According to r2SCAN meta-GGA, the (001) surface of Ag7Sb [Pmmn] has a work function of 4.26 eV. At the HSE06 hybrid DFT level, Mo1 O8 V2 [Pmn2_1] shows a computed least direct gap of 2.99 eV. At the r2SCAN+rVV10 level, Ba2AgAlSi2 [P-4m2] shows an energy of formation of -0.39 eV per atom. At the r2SCAN meta-GGA level, a (21-31) slab of P1 Pd2 [P-62m] shows a surface energy of 0.80 J/m². According to RPBE with the computational hydrogen electrode, Ni3Pd on Ni(111) with an applied strain of −1.3% has an overpotential of oxygen reduction of 1.20 V. At the r2SCAN+D4 level, a (0001) slab of B1 N1 [P3_112] shows a surface energy of 0.17 J/m². At the r2SCAN meta-GGA level, Lu1 Pt1 Y2 [Pnma] (remark: the magnetic order is undecided) shows a net moment of 0.11 μB per atom. At the r2SCAN+rVV10 level, Co5 Ni3 Sr2 Th8 [Pmm2] (NSP calculation) shows a volume of 23.7 Å³ per atom. According to r2SCAN+rVV10, Cl8 Ir1 Pt1 [C222] has a net moment of 0.00 μB per atom. At the r2SCAN+rVV10 level, a (102) slab of Rh1 Y1 Zn1 [Pnma] shows a surface energy of 1.56 J/m². At the r2SCAN meta-GGA level, Ni3 Pd2 Sb6 [P3m1] shows an energy of formation of -0.26 eV per atom. At the r2SCAN meta-GGA level, Ga1 H1 O2 [R3m] shows a binding energy of a hydrogen-like donor of 81.53 meV, an orbital radius of a hydrogen-like donor of 10.4 Å and a static permittivity that screens a point charge of 8.5. At the r2SCAN meta-GGA level, cubic diamond (C) shows a volume of 5.6 Å³ per atom. In the lab, it shows a volume of 5.67 Å³/atom (303 K, diffraction). At the PET-MAD corrected by r2SCAN, by classical dynamics level, Cs2Ag2GeS4 [Pccm] (element: Ag, temperature: 600, vacancies: 0) shows a log tracer diffusion coefficient of Ag (or its upper limit) at 600 K in the perfect crystal of -5.59 log₁₀ of cm²/s, a log10 of Ag's ionic conductivity (or its upper limit) at 600 K in the perfect crystal, in dynamics under a potential corrected by DFT of -0.90 S/cm and an activation energy of Ag's diffusion in the perfect crystal, in dynamics under a potential corrected by DFT of -0.03 eV. According to r2SCAN+rVV10, Cs1 In1 O6 Zr2 [Immm] has a volume of 17.4 Å³ per atom. At the r2SCAN meta-GGA level, ZnSc2Ga2O7 [R3m] shows an energy of formation of -2.74 eV per atom. At the diode avalanche simulation with ionisation coefficients from HSE06-matched PBE bands and PBE phonons level, 0.7-micron-thick AlP with 1E15/cm³ doping shows a breakdown voltage of 45.1 V. At the HSE06 hybrid DFT level, half-Heusler LiCdAs [F-43m] shows a computed least direct gap of 0.74 eV. At the r2SCAN meta-GGA level, Al1 C2 Li1 O6 [R-3] shows an energy of formation of -2.10 eV per atom. According to DFT (PBEsol), zinc-blende SiC(111) with 66.7% H and 33.3% Cl coverage on the C face (remark: counted from the hydrogen-terminated face) has an added surface stress of 0.0595 N/m. At the r2SCAN+rVV10 level, Cs2 Cu1 H1 S2 [P2_1/m] shows an energy of formation of -0.91 eV per atom. According to DFT (PBE), F3 Na1 O2 Tl2 [Pmmn] has a volume of 15.2 Å³ per atom. At the DFT (PBE) level, the (10-11) surface of AcIr2B2 [P6222] shows a surface energy of 1.29 J/m². At the r2SCAN meta-GGA level, Fe1 H6 Sr2 [Fm-3m] shows a density of 3.88 g/cm³, an energy above competing phases of -140 meV/atom and a cohesive energy of 3.05 eV/atom.